First-principles data

[DFT (PBEsol)] LaSc2S4Cl (P4/mmm): direction-averaged hole mass mh (harmonic mean) = 0.613 m0, shear modulus (VRH average) = 16.07 GPa, E_Hill = 44.23 GPa, elastic stiffness c11 = 95.71 GPa, elastic stiffness c12 = 62.53 GPa
[PET-OMat-S (machine-learned potential)] SnBi (I-4m2), +1.2% biaxial strain in the (100) plane: ΔE vs. the undeformed cell = 0.522 meV/atom, mean biaxial stress (tension positive) = 0.383 GPa
[DFT-LDA] Zn3HgSTe3 (#25): shear modulus (VRH average) = 23.88 GPa, E_Hill = 62.95 GPa
[r2SCAN meta-GGA] PbSe, two-dimensional crystal, +1.2% equibiaxial in-plane strain: direction-averaged hole mass mh (harmonic mean) = 0.160 m0, ΔE vs. the undeformed cell = 3.095 meV/atom, avg. in-plane σ2D (tension > 0) = 0.862 N/m
[HSE06 hybrid DFT] InBN2 (#25): calculated VBM–CBM gap = 1.36 eV
[DFT (PBE)] HfSnO4 (#65), uniaxial [001] strain of +0.5%: ΔE vs. the undeformed cell = 0.289 meV/atom, axial stress under uniaxial loading (tensile positive) = 1.616 GPa
[Tersoff (force field)] GeSi3 (R3m), -2.4% biaxial strain in the (0001) plane (remark: without LO-TO splitting): ω_max(Γ) = 547 cm-1; vs experimental value: Si0.75Ge0.25 (diamond-type random alloy, Fd-3m): highest zone-centre phonon = 502 cm⁻¹ (film, 300 K, Raman scattering)
[RPBE] NaLiS2 (#194): calculated VBM–CBM gap = 1.10 eV